TiTaRe (I4mm) / PBEsol / average volume per atom 15.8 Å³/atom
LiGa2IBr6 (C2) / r2SCAN+rVV10 / average volume per atom 35.9 Å³/atom
Hf4ZrTi (P-6m2) / r2SCAN / average volume per atom 21.5 Å³/atom
Rh2Pt7B (R3m) / r2SCAN / average volume per atom 14.2 Å³/atom
Co4InSe4 (Cmmm) / r2SCAN / average volume per atom 22.0 Å³/atom
Fe3Cl8 (P-3m1) / r2SCAN+rVV10 / average volume per atom 21.9 Å³/atom
PmMg4Zn2 (Fmmm) / r2SCAN / average volume per atom 21.3 Å³/atom
Cs2Mn2V2O9 (R-3m) / r2SCAN+U / average volume per atom 17.4 Å³/atom
SrNi6 (P-31m) / PBEsol / average volume per atom 15.5 Å³/atom
CePt2Al2 (P4/nmm) / r2SCAN / average volume per atom 19.0 Å³/atom
Sr2CmTaO6 (P1) / r2SCAN / average volume per atom 14.6 Å³/atom
MgIn2S4 (P-3m1) / r2SCAN+rVV10 / average volume per atom 23.7 Å³/atom; vs measured: MgIn2S4 (Fd-3m): volume = 21.80 Å³/atom (diffraction)
OsO2 (Pmn2_1) / r2SCAN / average volume per atom 10.5 Å³/atom; vs measured: OsO2 (P42/mnm): volume = 10.75 Å³/atom (diffraction)
chalcopyrite CdGeP2 (I-42d) / r2SCANh / average volume per atom 22.3 Å³/atom; vs measured: volume = 22.15 Å³/atom (diffraction)
CoBrCl (I2_12_12_1) / r2SCAN+U / average volume per atom 28.7 Å³/atom
Li2Co3FeO8 (R-3m) / r2SCAN / average volume per atom 9.0 Å³/atom